Computed values

| compound | symmetry | system | method | remark | result | experiment |
|---|---|---|---|---|---|---|
| trigonal Co₂Cu₄NiPt (11-20) | #156 | 3.8 Å slab | DFT-HSE06 | - | E_vac − EF 4.27 eV | - |
| monoclinic C₂HfN₃Ti₄ | #12 | - | PET-OMAD-S (machine-learned potential) | - | ΔHf -1.59 eV atom⁻¹ | - |
| rhombohedral Hf₂PSe₂ | #166 | ultrathin sheet, 3 ML | OFR2 | doubtful | E_vac − EF 5.05 eV | - |
| ScSe₂ | - | ultrathin sheet | DFT-HSE06 | - | VBM depth below vacuum 6.71 eV | - |
| monoclinic Ga₂SeTe₂ | #9 | - | DFT-HSE06 | - | computed VBM–CBM gap 2.07 eV | Ga2SeTe2 (defect zincblende with ordered vacancy planes, F-43m): band gap = 1.22 eV (optical transmission and reflectance) |
| cubic AuSbSn | #198 | - | DFT-r2SCAN | - | lattice constant a 6.687 Å | - |
| NaPoSe2 | I41/amd | (101) surface, 10.7 Å film | DFT-HSE06 | doubtful: it includes the strain energy of another functional's geometry | surface energy per unit area 0.18 J/m^2 | - |
| monoclinic ZrTe₂ (zirconium ditelluride) | #12 | substitutional Bi on the Te site, 1 of 24 replaced | HISS | - | electronic DOS in a window of about ±0.4 eV centered on the Fermi energy 0.154 states/eV per atom | - |
| Pt3AuZn2 | P4/mmm | (110) surface, 10.1 Å film | DFT-r2SCAN | doubtful | electronic DOS in a window of about ±0.2 eV centered on the Fermi energy 0.304 states/eV per atom | - |
| tetragonal Al₂Cu₉Ge | #123 | - | DFT-r2SCAN | - | lattice constant a 3.668 Å; lattice parameter c 10.84 Å | - |
| cubic Mo₅Ta₇W₄ | #215 | - | MS-PBEl | - | ΔHf -0.15 eV atom⁻¹ | - |
| alpha-magnesium sesquicarbide (001) | - | 3.7 Å slab | DFT (LDA) | - | VBM depth below vacuum 4.14 eV | - |
| skutterudite rhodium triphosphide | - | neutral antisite P on the Rh sublattice, supercell of 32 atoms, under rhodium-rich conditions | DFT-HSE06 | doubtful: it includes the strain energy of another functional's geometry | defect formation enthalpy ΔHf 5.71 eV | - |
| CaW2B6 | Immm | Cl substituting for B (8-fold site), 1 in 18 | r2SCAN+SOC | - | electronic DOS in a window of about ±0.4 eV centered on the Fermi energy 0.245 states/eV per atom | - |
| tetragonal Pt₅SbSn | #123 | substitutional Pb on the Sb site, 1 of 4 replaced | DFT-PBEsol | - | electronic DOS in a window of about ±0.4 eV centered on the Fermi energy 0.362 states/eV per atom | - |
| orthorhombic CLaNi₂Sb | #63 | - | DFT-r2SCAN | - | volumetric mass density 7.636 g/cm3; avg. NN distance rNN 2.135 Å; lattice constant a 4.107 Å; cell parameter along the b axis 12.01 Å; lattice parameter c 6.883 Å; average distance between C and its 2 nearest neighbours 1.768 Å | - |